DFT results

PET-OMAD-S (machine-learned potential) gives Sc₄InN₅ (No. 71) (remark: without LO-TO splitting) a highest Γ-point phonon frequency of 625 cm-1.
PET-OMAD-S (machine-learned potential) gives PdSb2 (Pnnm) (-1.2% uniaxial strain along [010]) a cell volume per atom of 23.3 A^3/atom. Measurements on unstrained PdSb2 (Pa-3) find a volume of 22.45 Å³/atom (diffraction).
r2SCAN+rVV10 predicts that MnZn₃Te₄ (No. 111) (biaxially strained by +1.6% in the (110) plane, cell otherwise fixed) has a maximum local spin moment of 4.543 μ_B.
LDA predicts that zinc-blende ZnSe (F-43m) (+3% uniaxial strain along [001]) (remark: doubtful) has an ε(0) of 10.2. Measurements on unstrained ZnSe (cubic, F-43m) find a static permittivity of 9.12 (single crystal, 298 K, constant stress).